First-principles data

CBr$_{2}$Se$_{4}$ (No. 33), [010] axis strained uniaxially by -1.5%; r2SCAN+rVV10; theoretical electronic band gap 1.75 eV
sodium copper vanadium sulfide (NaCu$_{2}$VS$_{4}$) (No. 111), [110] axis strained uniaxially by +2.4%; DFT-HSE06; average strain perpendicular to the loading direction -0.636 %
zirconium platinum nickel silicide (Zr$_{2}$PtNiSi$_{2}$) (No. 160); WC; theoretical minimum direct energy gap 1.192 eV
intermetallic Hf$_{5}$ZrMnCd$_{5}$ (No. 44); DFT-r2SCAN; density ρ 10.99 g cm⁻³; mean nearest-neighbor separation 2.834 Å; cell parameter a 4.823 Å; cell parameter along the b axis 14.36 Å; c-axis length 6.982 Å; average distance from the Cd site to its 14 nearest neighbors 3.189 Å
intermetallic Rb$_{4}$CdZnSn$_{2}$ (No. 12); optB86b-vdW; hole effective mass (harmonic mean over directions) 0.977 m₀
RuIrNi$_{4}$Al$_{2}$C (No. 123), [110] axis strained uniaxially by +2.4%; DFT-r2SCAN; average strain perpendicular to the loading direction -0.879 %
CH$_{3}$N$_{3}$O$_{2}$S (No. 2), at a pressure of 1.5 GPa; r2SCAN+D3(BJ); cell parameter a 5.476 Å; cell parameter along the b axis 5.729 Å; c-axis length 7.277 Å; density ρ 1.973 g cm⁻³; mean nearest-neighbor separation 1.213 Å; minimum first-shell coordination distance d$_{min}$ of O 1.433 Å; vs lab value: CH3N3O2S (P-1): a = 5.624, b = 5.95, c = 7.633 Å (single crystal, 120 K, single-crystal X-ray diffraction, on the paper's own axes)
LiZnSeH (No. 166); DFT-PBEsol; theoretical electronic band gap 2.01 eV